Calculated properties

HSE06@PBE predicts that the (110) surface of Cs2NaInCl6 (Fm-3m) (11.1 Å film) has a calculated band gap of 4.34 eV. Experiment gives bulk Cs2NaInCl6 (Fm-3m) an optical gap of 4.9 eV (powder, UV-vis absorption).
PBE+D3(BJ) predicts that a sheet of ZrS2 (P63/mmc) (1 layer) has a calculated band gap of 0.97 eV. When bulk ZrS2 (1T, P-3m1) is measured, the band gap is 1.68 eV.
PBE predicts that the (11-20) surface of LiOsO3 (R-3c) (7.6 Å film) has a calculated band gap of 0.00 eV.
r²SCAN predicts that C2 V1 W1 Zr1(11$\bar{2}$0) (R3m) (thickness t = 6.2 Å) has a calculated band gap of 0.00 eV.
HSE06@PBE gives Cd1 S3 Te1 Zn3 (Pmm2) a calculated band gap of 1.68 eV.
PBE predicts that Ag1 Al2 Cu1(110) (P4mm) (thickness t = 7.9 Å) has a calculated band gap of 0.00 eV.
HSE06 predicts that ordered K$_{0.5}$Na$_{0.5}$H(110) (P4/mmm) (thickness t = 7.7 Å) has a calculated band gap of 3.72 eV.
PBE+rVV10L predicts that a free-standing 2D crystal of ordered GaTe$_{0.5}$Se$_{0.5}$ (R3m) (thickness of 2 layers) has a calculated band gap of 0.88 eV. Measurements on GaTe0.5Se0.5 (alloy, monoclinic, C2/m) find a band gap of 1.8 eV (nanostructure, photoluminescence).
PBE0@PBE predicts that Na1 O3 Ta1(11$\bar{2}$0) (R3c) (thickness t = 5.5 Å) has a calculated band gap of 6.36 eV. Experimentally, bulk Na1 O3 Ta1 (perovskite) has a band gap of 4.0 eV (approximate value).
HSE06@PBE predicts that polar orthorhombic ZrO$_{2}$ has a calculated band gap of 5.89 eV. As measured, ZrO2 (phase not stated) has a band gap of 5.8 eV (gate oxide).
HSE06 predicts that Hf1 O8 Sn1 Ti2 (P3m1) has a calculated band gap of 5.37 eV.
LDA gives N2 Si1 Zn1(11$\bar{2}$0) (P3m1) (thickness t = 4.6 Å) a calculated band gap of 1.11 eV.